## KH2N in P21/m, monoclinic
r²SCAN+D4 results
remark: without LO-TO splitting
top optical phonon: 3431 cm-1
measured: highest zone-centre phonon = 3253 cm⁻¹ (powder, 295 K, ATR FT-IR)

## In3AlPAs3 in R3m, +1.5% uniaxial strain along [1-100]
r²SCAN+D4 results
volume: 26 Å³/atom

## Ca2Zn4S2TeSe3 in C2, monoclinic
hybrid DFT (HSE06) results
computed smallest direct gap: 2.327 eV

## NaCl-type baria, -0.5% isotropic strain within the (001) plane
DD-r²SCANH results
computed smallest direct gap: 4.133 eV
measured: unstrained BaO (NaCl type, Fm-3m): smallest direct gap = 3.98 eV (single crystal, 2 K, direct gap at X point)

## Zr6CO2 in P-31m, trigonal
MS1 results
density of states within about 0.2 eV of the Fermi level: 0.830 states/eV per atom

## B3AlP3As in Pmm2
PET-OMat-S (machine-learned potential) results
elastic Debye temperature: 689.3 K

## TiRhAg2Al8 in P422, tetragonal, with the lattice vectors of TiRhCu2Al8
DFT (r2SCAN) results
density of states within about 0.4 eV of the Fermi level: 0.428 states/eV per atom

## Ba2C3 in Pnnm, orthorhombic
DFT-PBEsol results
bulk modulus: 52 GPa

## SnPbCd2SeTe3 in Pm, monoclinic
DFT (r2SCAN) results
volume: 34 Å³/atom

## HfPtS4 in P-3m1, trigonal
optB88-vdW results
remark: without LO-TO splitting
top optical phonon: 332 cm-1

## Sn2Ge3 in Imm2, orthorhombic
hybrid DFT (HSE06) results
density of states within about 0.4 eV of the Fermi level: 0.048 states/eV per atom

## Ba2GaTaO6 in Fm-3m, cubic, with the lattice vectors of Ba2InTaO6
DFT (r2SCAN) results
mean distance to the nearest neighbour: 2.225 Å
mean distance from the Ga site to its 6 nearest neighbours: 2.115 Å

## TbMn2Si2 in I4/mmm
DFT (r2SCAN) results
remark: not the ground state; doubtful: the cell isn't fully relaxed
net moment: 2.1 μB/atom
measured: saturation moment per atom = 1.12 μB (ThCr2Si2 type, powder, 4.2 K, at 20 kOe, Faraday method)

## ErMnNi4 in F-43m, cubic
DFT (r2SCAN) results
volume: 13 Å³/atom

## Pb2SnSTeSe in C2
hybrid DFT (HSE06) results
remark: doubtful: the cell and its end members may not have kept one structure
energy of mixing from Pb2SnSSe2 and Pb2SnSTe2 in the Imm2 structure: 13.02 meV/atom

## Sc2TaNbO8 in P-1, triclinic
SevenNet-0+D3(BJ) (machine-learned potential) results
energy of formation: -3.2 eV/atom